DFT results

With BEEF-vdW, with its ensemble's spread, we obtain for rock-salt SrS (Fm-3m) a formation enthalpy of -2.3 eV atom⁻¹. Measurements on it find a formation enthalpy of -113.1 kcal/mol (298 K).
Calculations on γ-Ni with HSE06 hybrid DFT yield a V/N of 11 A^3/atom. Experiment gives it a volume of 10.94 Å³/atom (diffraction).
With HSE06+D3, we obtain for Ag8GeS6 (Pna21) a V/N of 19 A^3/atom. Measurements on it find a volume of 19.99 Å³/atom (diffraction).
With revPBE, we obtain for LiF (No. 225) a frequency of the highest optical mode at Γ with LO–TO splitting of 599 cm-1 and a LO(Γ) frequency of 599 cm-1. As measured, LiF (Fm-3m) has a zone-centre LO phonon of 662 cm⁻¹ (cubic).
With r2SCAN+D3, we obtain for NaSb (No. 14) a V/N of 29 A^3/atom. In experiments on NaSb (P21/c), the volume is 29.80 Å³/atom (diffraction).
Calculations on ZrSeS (No. 156) with SCAN yield a formation enthalpy of -1.7 eV atom⁻¹.
With PBE0, we obtain for 1T-PtS2 (remark: it relaxed far from the starting structure) a frequency of the highest optical mode at Γ with LO–TO splitting of 352 cm-1.
Calculations on Sc5Si3 (No. 193) with vdW-DF2 yield an a of 7.972 Å and a unit-cell parameter c of 5.932 Å. Experimentally, it has a = 7.861, c = 5.812 Å (cell quoted from ICSD entry 23932).